Calculated properties

## bcc K(111), slab thickness = 16.6 Å
r²SCAN results
remark: doubtful: it includes the strain energy of another functional's geometry
surface energy: 0.16 J/m2
experiment: K (Im-3m): mean surface energy 0.12 J/m²

## Cd2AsCl(11-20) [No. 160], slab thickness = 6.6 Å
GGA-PBEsol results
electron affinity: 4.01 eV

## SnSSe [No. 186], with +1.6% equibiaxial strain parallel to (0001) in the ordered crystal's frame
PBEsol+D3 results
calculated gap between filled and empty levels: 0.110 eV

## ScGaN2 [P3m1], (11-20) surface, 6.7 Å film
GGA-PBE results
electron affinity: 2.06 eV

## YNbSe4 [No. 10], two-dimensional crystal, 1-layer-thick film
LDA results
density of states within about 0.2 eV of the Fermi level: 0.159 states/eV per atom

## SrH2(110) [No. 225], slab thickness = 10.4 Å
PET-OMAD-S (machine-learned potential) results
surface energy: 0.56 J/m2

## GeSi3O8 [No. 81]
GGA-PBEsol results
calculated widest gap near the Fermi level: 5.181 eV
calculated gap between filled and empty levels: 5.181 eV

## FeB-type TiSi [Pnma]
MACE-MPA-0 (machine-learned potential) results
volume: 14.7 Å³/atom

## zinc-blende GaN [F-43m], Si substituting for Ga, 1 in 16
SCAN results
remark: doubtful: it includes the strain energy of another functional's geometry
substitution energy: 0.09 eV

## Hf3ZrN4 [No. 8], C_{i}⁰ center, supercell of 40 atoms
LDA results
density of states within about 0.4 eV of the Fermi level: 0.245 states/eV per atom

## AuCu2Sn3 [No. 12]
PET-OMAD-S (machine-learned potential) results
formation energy: -0.11 eV/atom

## Sn4As3 [No. 166], Sb_{As} center (site 1 of 2), 1 of 12 replaced
r²SCAN results
density of states within about 0.4 eV of the Fermi level: 0.308 states/eV per atom

## ZnGeN2(11-20) [No. 160], slab thickness = 8.1 Å
GGA-PBE results
electron affinity: 5.07 eV

## WMoSO3 [No. 38]
r²SCAN results
density: 7.813 g/cm³
mean distance to the nearest neighbour: 2.036 Å
lattice constant a: 2.848 Å
lattice constant b: 6.956 Å
lattice constant c: 7.721 Å
mean distance from O to its 3 nearest neighbours: 2.052 Å

## tetragonal ZrO2(100), slab thickness = 5.4 Å
GGA-PBE results
remark: doubtful: it includes the strain energy of another functional's geometry
surface energy: 1.56 J/m2
experiment: ZrO2 (tetragonal, P42/nmc): mean surface energy 0.9 J/m² (nanostructure, surface enthalpy, nanocrystalline samples, area from XRD crystallite size, oxide melt solution calorimetry)

## Si, Li_{i}⁰ center, 32-atom supercell, elemental reference states
SCAN results
remark: doubtful: it includes the strain energy of another functional's geometry
formation energy: 0.42 eV

## BiSbN2F2 [No. 15], two-dimensional crystal, 1-layer-thick film
B3LYP results
ionization potential: 7.31 eV

## 1T-TiSe2 [No. 164], two-dimensional crystal, 4-layer
rev-vdW-DF2 results
work function: 5.54 eV

## GaAl3N4 [C222], neutral Ga vacancy, under -2.4% of biaxial strain in the (110) plane ({100} on the underlying cubic axes), 32-atom cell
HSEsol results
calculated widest gap near the Fermi level: 1.563 eV
calculated gap between filled and empty levels: 0.669 eV
net spin moment of the cell: 3 μB
largest spin moment on one atom: 0.494 μB
experiment: Al0.75Ga0.25N (alloy, wurtzite, P63mc): band gap 5.25 eV (film, 300 K, deep-UV photoluminescence)

## GdScO3(001) [No. 62], slab thickness = 8.2 Å
GGA-PBEsol results
largest spin moment on one atom: 6.800 μB

## GaAlN2(11-20) [No. 156], slab thickness = 9.4 Å
HSE06@PBE results
electron affinity: 3.09 eV

## Ga2AsN(010) [No. 8], slab thickness = 5.3 Å
HSE06@PBE results
calculated smallest direct gap: 2.298 eV

## WMo2S6 [No. 8]
SevenNet-l3i5+D3(BJ) (machine-learned potential) results
volume: 17.3 Å³/atom

## In2Ga3Sb5 [No. 8]
GGA-PBEsol results
remark: doubtful: it relaxed to a cell whose proportions differ from the given one's by over 8%
density of states within about 0.4 eV of the Fermi level: 0.056 states/eV per atom